At the r2SCAN level, UCoC2 [P4/nmm] shows a net magnetization of 0.00 μ_B/atom. According to r²SCAN+D4, zirconium dichloride [P63/mmc] has a density of 4.10 g cm⁻³ and an E_compound − E_competing phases of -92 meV/atom. At the r²SCAN+U level, FeTiTaO6 [P42nm] shows a min ω_opt(Γ) of 40 cm⁻¹. At the G0W0 with spin-orbit coupling level, cooperite (platinum monosulfide) shows a calculated E_gap of 1.34 eV. When it is measured, the optical gap is 0.8 eV (298 K). According to r²SCAN+rVV10, Mo16S31 [R3m] has a calculated E_gap of 0.60 eV. According to r2SCAN, ordered In1.5Al0.5O3 [R-3] has a formation enthalpy of -2.20 eV per atom. According to r2SCAN, Ta4FeP [P4/mcc] has a formation enthalpy of -0.38 eV per atom. According to r2SCAN, Au5Sn [R32] has a net magnetization of 0.00 μ_B/atom. At the revTPSS level, CrRe4N3 [P-6m2] shows a net magnetization of 0.00 μ_B/atom. According to r2SCAN, TlSe-type InGaTe2 [I4/mcm] has a formation enthalpy of -0.36 eV per atom. According to r²SCAN+rVV10, TiSeS [R3m] has a formation enthalpy of -1.39 eV per atom. At the r2SCAN level, Li6CaSn2Bi [Immm] shows an absolute reflectance anisotropy between polarizations at 633 nm of 12 points and a red-green coordinate a* minus yellow-blue coordinate b* of 45. According to r²SCAN+rVV10, a (210)-oriented Ag2GaNbO2(AsO4)2 surface [Pna21] (remark: perhaps lowered by a distortion) has a surface formation energy of 1.01 J m-2. According to HSE06, Be3AlPSe3 [Pmc21] has a formation enthalpy of -0.85 eV per atom. According to r²SCAN+U, β′-molybdenum(VI) oxide [P21/c] has a mean atomic volume of 13.4 Å^3/atom. In the lab, it shows a volume of 13.18 Å³/atom (diffraction). At the r²SCAN+rVV10 level, Ta3Ga2 [P4/mbm] shows a net magnetization of 0.00 μ_B/atom. According to r2SCAN, Li3GeSb3Te7 [R3] has a net magnetization of 0.00 μ_B/atom. At the r2SCAN level, Ti3NbN4 [R3m] shows a density of 6.16 g cm⁻³, an E_compound − E_competing phases of 53 meV/atom, a cohesive energy E_c of 6.69 eV per atom and a N(E_F) of 0.41 per eV per atom. According to HSE06, KNi2CoO6 [Cmcm] (temperature: 300) has a lattice thermal conductivity (LTC) along the highest-LTC direction, HSE06-BTE, 300 K of 66.10 W/m-K, a Tr(κ_L)/3 of the isotope-pure crystal at room temperature from the phonon Boltzmann equation with HSE06 of 44.95 W/m-K, a proportion of heat-carrying phonon scattering due to 4-phonon interactions at room temperature (Peierls-Boltzmann equation, HSE06 hybrid functional) of 8.8 %, a phonon mean free path at which the normalized cumulative κ_L reaches 0.5 (BTE with HSE06, T = 300 K) of 46.5 nm, a BTE-calculated a-axis lattice thermal conductivity κ_L at room temperature at the HSE06 level of 57.01 W/m-K and a κ_ph,b (300 K, HSE06 BTE) of 66.10 W/m-K. According to r2SCAN, ZrNb3O6 [P6322] (spin polarisation off) has a mean atomic volume of 12.3 Å^3/atom. At the r2SCAN level, ordered Cd0.25Zn0.75Te [I-42m] shows a mean atomic volume of 30.1 Å^3/atom. At the r²SCAN+U level, CuO [P4/mbm] (temperature: 300) (remark: without scattering by spins) shows a largest principal value of the r2SCAN+U BTE lattice thermal conductivity tensor at room temperature of 60.96 W/m-K, a r2SCAN+U BTE mean phonon thermal conductivity at room temperature neglecting phonon-isotope scattering of 38.98 W/m-K, a lattice thermal conductivity along the a axis at room temperature from the Boltzmann transport equation with r2SCAN+U of 25.87 W/m-K, a κ_lat,b (300 K, BTE, r²SCAN+U) of 25.87 W/m-K and a κ_ph ∥ c (300 K, BTE, r2SCAN with Hubbard U) of 60.96 W/m-K. Experimentally, CuO (C2/c) has a thermal conductivity of 17.6 W/(m K) (300 K) and a thermal conductivity of 17.7 W/(m K) (ceramic, 311 K, bulk density 6.76 g/cm3). At the r2SCAN level, BiRh3O6 [C2/m] shows a density of 7.74 g cm⁻³, an E_compound − E_competing phases of 92 meV/atom and a cohesive energy E_c of 4.48 eV per atom. At the r2SCAN level, Ta7Sb [F4132] shows a B_0 of 194 GPa.